Computed values

Calculations on AgInCl4 (C2/m) (+0.75% biaxial strain in the (100) plane) with PBE+D3(BJ) (remark: without LO-TO splitting) yield an ω_max(Γ) of 278 cm-1.
Calculations on BiSb3SeTe5 (R3m) with MACE-MPA-0+D3(BJ) (machine-learned potential) (remark: without LO-TO splitting) yield an ω_max(Γ) of 181 cm-1.
With PBE, we obtain for hexagonal Ag₃LaSi₂ (P6/mmm, #191) (remark: without LO-TO splitting) an ω_max(Γ) of 263 cm-1.
With vdW-DF, we obtain for cubic WBa₃S₆ (Fm3̄m, #225) (remark: without LO-TO splitting) an ω_max(Γ) of 430 cm-1.
Calculations on orthorhombic ordered Ta₀.₅Nb₀.₅N (Imm2, #44) with SevenNet-l3i5+D3(BJ) (machine-learned potential) (remark: without LO-TO splitting) yield an ω_max(Γ) of 509 cm-1.
With MACE-MPA-0 (machine-learned potential), we obtain for trigonal Mo₂WN₃ (P3̄m1, #164) (remark: without LO-TO splitting) an ω_max(Γ) of 643 cm-1.
Calculations on monoclinic Cd₆STe₅ (Cm, #8) with PET-OMat-S (machine-learned potential) (remark: without LO-TO splitting) yield an ω_max(Γ) of 236 cm-1.
Calculations on trigonal ordered InP₀.₂₅As₀.₅Sb₀.₂₅ (P3m1, #156) with PBEsol (remark: without LO-TO splitting) yield an ω_max(Γ) of 303 cm-1.
With PBE, we obtain for tetragonal Al₂GaAs₃ (I4̄m2, #119) (biaxial ε∥ = +2%, (001) plane) (remark: without LO-TO splitting) an ω_max(Γ) of 361 cm-1.
With PBEsol, we obtain for cubic Cd₃SrF₈ (Pm3̄m, #221) (remark: without LO-TO splitting) an ω_max(Γ) of 389 cm-1.
With MACE-MPA-0 (machine-learned potential), we obtain for C11b Ni₂Ta (biaxial ε∥ = +2.25%, (100) plane) (remark: without LO-TO splitting) an ω_max(Γ) of 199 cm-1.
With PET-MAD-S 1.6+D3(BJ) (machine-learned potential), we obtain for monoclinic ordered AgAlSe₁.₅Te₀.₅ (C2, #5) (remark: without LO-TO splitting) an ω_max(Γ) of 353 cm-1.
Calculations on orthorhombic AlNaSTe (Pmm2, #25) with MACE-MPA-0 (machine-learned potential) (remark: without LO-TO splitting) yield an ω_max(Γ) of 361 cm-1.
Calculations on orthorhombic Cr₃VN₄ (Pmmm, #47) with PET-OMat-S (machine-learned potential) (remark: not the ground state; without LO-TO splitting) yield an ω_max(Γ) of 562 cm-1.
With PBEsol, we obtain for trigonal Sc₃Ga₅BAl₃N₁₂ (P31m, #157) (biaxial ε∥ = -3%, (101̄0) plane) (remark: without LO-TO splitting) an ω_max(Γ) of 846 cm-1.
Calculations on monoclinic ordered Sc₀.₅In₀.₂₅Al₀.₂₅N (P2/m, #10) with PET-OMAD-S (machine-learned potential) (remark: without LO-TO splitting) yield an ω_max(Γ) of 671 cm-1.
Calculations on orthorhombic ordered GeZr₀.₅Ti₀.₅O₃ (Pmm2, #25) with SevenNet-l3i5 (machine-learned potential) (remark: without LO-TO splitting) yield an ω_max(Γ) of 769 cm-1.
Calculations on NdS (Fm-3m) (-2.4% uniaxial strain along [001]) with PBE (remark: without LO-TO splitting) yield an ω_max(Γ) of 273 cm-1.
Calculations on indium(III) arsenide (under biaxial strain of +3% in the (110) plane, other dimensions fixed) with GFN1-xTB (tight binding) (remark: without LO-TO splitting) yield an ω_max(Γ) of 207 cm-1. In the lab, unstrained InAs (F-43m) shows a highest zone-centre phonon of 217 cm⁻¹ (at room temperature, by Raman scattering).
Calculations on orthorhombic Mg₃Pb₂S₄Se (Imm2, #44) with PET-OMat-S (machine-learned potential) (remark: without LO-TO splitting) yield an ω_max(Γ) of 339 cm-1.
With PBE, we obtain for a two-dimensional (2D) nanosheet of HfSSe (remark: without LO-TO splitting) an ω_max(Γ) of 302 cm-1.
With MACE-MPA-0 (machine-learned potential), we obtain for rhombohedral CSi₅N₈ (R3̄m, #166) (remark: without LO-TO splitting) an ω_max(Γ) of 934 cm-1.
Calculations on tetragonal ordered Cd₀.₅Hg₀.₅Se (P4̄m2, #115) (biaxial ε∥ = +0.5%, (001) plane) with Stillinger-Weber (force field) (remark: without LO-TO splitting) yield an ω_max(Γ) of 243 cm-1.
With PET-MAD-S 1.6 (machine-learned potential), we obtain for a sheet of TaAsCl (+3.2% uniaxial strain along a shortest lattice vector, other dimensions held) (remark: without LO-TO splitting) an ω_max(Γ) of 290 cm-1.
With PET-OMat-S (machine-learned potential), we obtain for RbZn4As3 (P4/mmm) (+0.75% biaxial strain in the (001) plane) (remark: without LO-TO splitting) an ω_max(Γ) of 209 cm-1.
With RPBE, we obtain for fluorite-type nickel disilicide (remark: without LO-TO splitting) an ω_max(Γ) of 307 cm-1.
Calculations on tetragonal ordered CaZr₀.₅Ti₀.₅O₃ (I4/m, #87) with PBE (remark: without LO-TO splitting) yield an ω_max(Γ) of 799 cm-1.
Calculations on La2Rh2Li (P4/mbm) with RPBE (remark: without LO-TO splitting) yield an ω_max(Γ) of 302 cm-1.
Calculations on cubic ordered AlSb₀.₂₅As₀.₇₅ (P4̄3m, #215) (biaxial ε∥ = +0.75%, (001) plane) with PBE (remark: without LO-TO splitting) yield an ω_max(Γ) of 373 cm-1.
With LDA, we obtain for trigonal tellurium (P3₁21, #152) (uniaxially strained by +1.5% along [112̄0]) (remark: without LO-TO splitting) an ω_max(Γ) of 125 cm-1. When unstrained Te (P3221) is measured, the highest zone-centre phonon is 142 cm⁻¹ (Raman).
Calculations on trigonal CSi₃ (P3m1, #156) with GFN1-xTB (tight binding) (remark: without LO-TO splitting) yield an ω_max(Γ) of 630 cm-1.
With PET-OMat-S (machine-learned potential), we obtain for tetragonal Ni₂YP₂C (I4/mmm, #139) (remark: without LO-TO splitting) an ω_max(Γ) of 1110 cm-1.